Q: What does r2SCAN+rVV10 give for monoclinic SnPtS₂Se₂ (C2/m)?
A: The calculated bandgap energy is 0.53 eV.

Q: What does PET-OMAD-S (machine-learned potential) give for orthorhombic TiPd₂ (Immm) (remark: doubtful: it relaxed to a cell whose proportions differ from the given one's by over 8%)?
A: The V/N is 14.7 Å^3/atom.

Q: What does GFN1-xTB (tight binding) give for W (Pm-3n) (+0.5% uniaxial strain along [110])?
A: The lowest Γ-point phonon frequency excluding acoustic modes (imaginary reported as negative) is 43.96 cm^-1.

Task: estimate the r2SCAN meta-GGA result for orthorhombic Ca₂EuLa₃Zn₃In₃ (Imm2).
Answer: V/N 28.3 Å^3/atom

Q: What does GGA-PBEsol give for rhombohedral KMg₂BO₃Br₂ (R32)?
A: The compression modulus is 30 GPa.

Task: estimate the HSE06 hybrid DFT result for rhombohedral Al4C3 (R-3m) (-4.5% uniaxial strain along [1-100]).
Answer: calculated bandgap energy 1.51 eV
In the lab, unstrained Al4C3 (R-3m) shows a band gap of 2.3 eV (single crystal, optical absorption).

Q: What does r2SCAN+rVV10 give for rhombohedral GeHgSe₂ (R3m)?
A: The calculated bandgap energy is 0.00 eV.

Q: What does r2SCAN meta-GGA give for tetragonal TaCrN (P4/nmm) (using the ZrCrN cell parameters)?
A: The mean NN distance is 2.123 Å and the mean distance between the tantalum site and the 5 closest atoms is 2.257 Å.

Q: What does rev-vdW-DF2 give for monoclinic AgZnInS₃ (Cm)?
A: The electron band mass is 0.09 m_0.

Q: What does r2SCAN meta-GGA give for tetragonal PtRh₄Au₄ (I4/mmm)?
A: The spin polarisation of the electronic states near the Fermi level is -34.88 %, the Γ-point frequency of the computational cell's topmost phonon branch is 184.3 cm^-1, the max. atomic spin moment m_s is 0.975 Bohr magnetons and the ΔH_mix relative to Pt₅Au₄ (I4/mmm) and Rh₅Au₄ (I4/mmm) is -21.50 meV per atom.

Q: What does BLYP give for tetragonal potassium uranate (I4/mmm)?
A: The calculated bandgap energy is 1.99 eV.

Task: estimate the SG4 result for TiPtO4 (I41md).
Answer: hole eff. mass (directional harmonic avg.) 1.392 m_0, Hill shear modulus 80.05 GPa, VRH Young's modulus 216.3 GPa, single-crystal elastic constant C11 456.9 GPa and single-crystal elastic constant C12 34.16 GPa

Task: estimate the DFT-LDA result for hexagonal Sc₃RuRh₂Ga₃ (P6̄2m) (remark: doubtful: it includes the strain energy of another functional's geometry).
Answer: E_f -0.79 eV/atom

Q: What does GGA-PBEsol give for RbLaIn2Cl6 (R3) (-0.8% biaxial strain in the (10-10) plane) (remark: without LO-TO splitting)?
A: The highest-frequency Γ mode without LO–TO splitting is 241 cm^-1.

Task: estimate the PET-MAD-S 1.6 (machine-learned potential) result for TiSi2C3 (Pmm2) (remark: without LO-TO splitting).
Answer: highest-frequency Γ mode without LO–TO splitting 854 cm^-1

Q: What does DFT-LDA give for tetragonal Sc₂GaAlN₄ (P4mm)?
A: The V/N is 9.9 Å^3/atom.